Compound & Symmetry & System & Method & Remark & Result & measured \\
\hline
Sr2ZrCN4 & C2/m & - & PBE & - & theoretical band gap Eg 0.00 eV & - \\
SnSi3C4 & P3m1 & +0.75% biaxial strain in the (0001) plane & PET-MAD-S 1.6 (machine-learned potential) & - & strain energy 1.962 meV per atom; mean in-plane stress σ∥ (positive = tensile) 3.559 GPa & - \\
Al8BC5 & R-3m & +0.8% uniaxial strain along [0001] & PBEsol & - & mean atomic volume 11.9 Å3/atom & - \\
InAlAsSb & P3m1 & - & PBE & doubtful & c44 20.47 GPa; Poisson's ratio (Hill) 0.286; calculated Vickers hardness (empirical relation) 3.661 GPa; longitudinal sound velocity vl (polycrystalline) 4.149 km/s; vt (polycrystal) 2.270 km/s; Debye characteristic temperature from elastic data 242.9 K & - \\
Nb₃Fe₃Ga₂C₂ & P-4m2 & - & RPBE & - & electronic density of states near the Fermi level (within about 0.2 eV) 0.698 states/eV per atom; spin polarization near the Fermi level -48.30 %; max. atomic spin moment ms 2.232 Bohr magnetons & - \\
KNaBr₃ & R-3c & - & PBE & - & electronic density of states near the Fermi level (within about 0.2 eV) 1.262 states/eV per atom & - \\
LiNi₆O₆F & I4/mmm & - & PBE+U & - & lattice parameter a 2.964 Å; length of lattice vector c 29.53 Å & - \\
rutile SnO2 & P42/mnm & +0.75% shear strain between [100] and [001] & PBE+D3(BJ) & without LO-TO splitting & highest Γ-point phonon frequency 713 cm⁻¹ & unstrained SnO2 (rutile, P42/mnm): highest zone-centre phonon = 777 cm⁻¹ (single crystal, B2g mode) \\
Ti₄Si₃Ge & Fmmm & - & LDA & doubtful: it includes the strain energy of another functional's geometry & heat of formation -0.58 eV atom⁻¹ & - \\
MoAsBr & R3m & - & PET-MAD-S 1.6+D3(BJ) (machine-learned potential) & - & c44 9.30 GPa; Poisson's ratio (Hill) 0.304 & - \\
Sc₃Ga₂AlN₆ & P3m1 & +3% equibiaxial strain in (0001) & PBE & - & strain energy 15.50 meV per atom; mean in-plane stress σ∥ (positive = tensile) 5.969 GPa & - \\
tin & Fm-3m & - & r2SCAN & - & mean atomic volume 27.4 Å3/atom & Sn (I41/amd): volume = 27.06 Å³/atom (298 K, diffraction) \\
HfNbO₄ & P-4m2 & +2% equibiaxial strain in (001) & PBE & - & (001) out-of-plane strain -0.861 % & - \\
Ti₂Ru₂CN & I-4m2 & - & PET-OMat-S (machine-learned potential) & - & heat of formation -0.38 eV atom⁻¹ & - \\
CaCdB₄H₁₆ & Cmm2 & - & PBEsol & doubtful & hole effective mass mh* harmonically averaged over directions 3.190 mₑ & - \\
Cu3Au-type Pd₃Mn & - & - & PBE & - & ρ 10.30 g/cm3; average distance from each atom to its closest neighbor 2.773 Å; lattice parameter a 3.921 Å; average of the 12 shortest interatomic distances from the Pd site 2.773 Å & - \\
Co₄GeSi₃ & P2₁ & at p = 10 GPa & LDA & - & electronic density of states near the Fermi level (within about 0.4 eV) 0.361 states/eV per atom & - \\
ScInAlN3 & P3m1 & - & PBEsol & without LO-TO splitting & highest Γ-point phonon frequency 662 cm⁻¹ & - \\
In₂GaAl₃N₆ & Cm & uniaxial strain ∥ [100]: -2.4% & PET-MAD-S 1.6+D3(BJ) (machine-learned potential) & - & strain energy 5.381 meV per atom; σ (uniaxial, tension positive) -5.992 GPa & - \\
CdBa₂Ca₂Pd₃O₈ & P4/mmm & - & r²SCAN+rVV10 & - & electronic density of states near the Fermi level (within about 0.4 eV) 0.224 states/eV per atom & - \\
KCr₃O₈ & C2/m & spin polarization neglected & LDA+U & doubtful: it includes the strain energy of another functional's geometry & energy difference ΔE relative to the ferromagnetically initialised solution 738.0 meV per Cr atom & - \\
Mg₃ZnSe₄ & Cmmm & - & PBE & doubtful; without LO-TO splitting & highest Γ-point phonon frequency 475 cm⁻¹ & - \\
cubic perovskite PbSnO3 & Pm-3m & at 5 GPa & PBEsol & - & theoretical band gap Eg 1.86 eV & PbSnO3 (Fd-3m) at ambient pressure: band gap = 2.8 eV (powder, UV-vis diffuse reflectance) \\
lanthanum yttrium oxide & P3m1 & - & PBEsol & - & mean atomic volume 14.6 Å3/atom & - \\
YAu₄In & F-43m & - & PET-OMat-S (machine-learned potential) & - & mean atomic volume 20.7 Å3/atom & - \\
GaAlO₃ & Cm & -0.5% equibiaxial strain in (001) & PBE & - & effective mass of electrons 0.31 mₑ & - \\
HfZrTiN₃ & P3m1 & - & PBEsol & - & lattice parameter a 3.137 Å; length of lattice vector c 7.636 Å; ρ 9.176 g/cm3; average distance from each atom to its closest neighbor 2.191 Å; shortest Ti nearest-neighbour distance 2.140 Å; longest Ti bond length in the first coordination shell 2.184 Å & - \\
W2SeTe3 & P3m1 & - & GW (G0W0@LDA) & - & theoretical lowest direct band-gap energy E_dir 1.289 eV & - \\
KScSn₂O₆ & Pmm2 & -0.75% equibiaxial strain in (010) & PET-OMat-S (machine-learned potential) & - & mean atomic volume 13.9 Å3/atom & - \\
InGa₅P₆ & P3m1 & - & GFN1-xTB (tight binding) & without LO-TO splitting & highest Γ-point phonon frequency 366 cm⁻¹ & - \\
GeCrTe3 & - & sheet, +2% biaxial strain in its plane & r2SCAN & - & CBM depth below vacuum 4.56 eV & - \\
Ga₇P₅As₂ & R3m & +3% equibiaxial strain in (10-10) & PBE & - & strain energy 17.58 meV per atom; mean in-plane stress σ∥ (positive = tensile) 4.263 GPa & - \\